Computed values

Compound & Space group & Functional & Remark & Formation enthalpy [eV atom⁻¹] & experiment \\
\hline
GaB3P4 & No. 215 & PBE & - & -0.2 & - \\
ordered Ge0.75Sn0.25 & No. 115 & PET-OMAD-S (machine-learned potential) & - & 0.0 & - \\
YZnPb & No. 216 & PET-OMAD-S (machine-learned potential) & - & -0.3 & - \\
LaLiSi3 & No. 107 & PBEsol+SOC & doubtful: it includes the strain energy of another functional's geometry & -0.4 & - \\
Cu2MoRu & No. 123 & r2SCAN & - & 0.3 & - \\
CdSeO3 & R-3c & PBEsol & - & -0.6 & CdSeO3 (phase not stated): formation enthalpy = -137.5 kcal/mol, or -1.193 eV/atom (298 K) \\
MoGeSi & No. 129 & r2SCAN & - & -0.3 & - \\
MoRuNiAl & No. 99 & PBE & doubtful: it includes the strain energy of another functional's geometry & -0.3 & - \\
BaAg2S2 & No. 164 & PET-OMat-S (machine-learned potential) & - & -0.9 & - \\
ordered Hf0.75Zr0.25C & No. 221 & LDA & doubtful: it includes the strain energy of another functional's geometry & -1.0 & - \\
CdZn2SSe2 & No. 119 & PBEsol & - & -0.7 & - \\
Ga2AlPSb2 & No. 119 & PBEsol & - & -0.1 & - \\
HfTi2N3 & I4/mmm & optB88-vdW & doubtful: it includes the strain energy of another functional's geometry & -2.0 & - \\
rock-salt ScS & No. 225 & PBE & - & -1.9 & formation enthalpy = -413 kJ/mol (powder, 298 K, mass-loss Knudsen effusion) \\
ordered Cs0.75Rb0.25Br & No. 221 & PBE & - & -1.9 & - \\
ordered Zr0.5Hf0.5C & No. 123 & PBEsol & - & -1.0 & - \\
MgAu2 & No. 227 & PBEsol & - & -0.3 & - \\
Ba3Sr & Fm-3m & PET-OMAD-S (machine-learned potential) & - & 0.0 & - \\
TaVMoC2 & R3m & r2SCAN & - & -0.5 & - \\
TiMoN & R3m & r2SCAN & - & -0.9 & - \\
B2 AlPt & Pm-3m & MACE-MPA-0 (machine-learned potential) & - & -0.9 & AlPt (P213): formation enthalpy = -47.95 kcal/mol (298 K) \\
ordered NaI0.75Br0.25 & No. 221 & PBEsol & - & -1.5 & - \\
Mo3Ag & Pm-3m & PBE+SOC & - & 0.4 & - \\
CdZnSeTe & P3m1 & PET-OMAD-S (machine-learned potential) & - & -0.4 & - \\